LiCaAu (Pnma): calculated and measured properties

### Band gap
| source | value | notes |
|---|---|---|
| lab | 0 eV | metallic, no gap |
| r²SCAN | 0.00 eV | calculated |